First-principles data

hafnium tantalum niobium nitride (HfTaNb4N6) (P-6m2, no. 187)
functional: DFT (LDA)
volume: 10.6 Å³/atom

Ti-Mg compound TiMg (P4/nmm, no. 129)
functional: HISS
volume: 19.3 Å³/atom

K2NiF4-type Ca2SiO4
functional: DFT-PBEsol
lowest optical phonon at the zone centre (negative if imaginary): 193.2 cm⁻¹
mean electronic relative permittivity: 3.798
long-wavelength refractive index (mean over directions): 1.949
birefringence (extraordinary less ordinary index): 0.009
experiment: Ca2SiO4 (β (larnite), P21/c): refractive index 1.715 (at 589 nm); Ca2SiO4 (β, P21/c): size of the birefringence 0.016

Cd8S3Se5 (R3m)
functional: hybrid DFT (HSE06)
calculated band gap: 1.54 eV

SnSi2Ge3 (Cm, no. 8), under biaxial strain of +2% in the (001) plane, other dimensions fixed
functional: PET-OMAD-S (machine-learned potential)
energy relative to the unstrained cell: 8.528 meV/atom
mean in-plane stress, positive in tension: 2.787 GPa

γ′-Co4N
functional: DFT (r2SCAN)
lattice constant a: 3.704 Å
density: 8.159 g/cm³
mean distance to the nearest neighbour: 2.006 Å
experiment: a = 3.738 Å

Mg2SeTe (P3m1, no. 156), P = 1.5 GPa
functional: revPBE0
calculated band gap: 3.44 eV

Mg2Hg5Se2Te5 (R3m, no. 160)
functional: hybrid DFT (HSE06)
calculated band gap: 0.00 eV